formula & space group & experiment & functional & volume [Å³ per atom] \\
\hline
CuCN$_{2}$ (copper(II) carbodiimide) & Cmcm, #63 & volume = 10.86 Å³/atom (diffraction) & r2SCAN & 10.9 \\
KCu$_{2}$O$_{2}$ & Cmcm, #63 & - & r2SCAN & 14.2 \\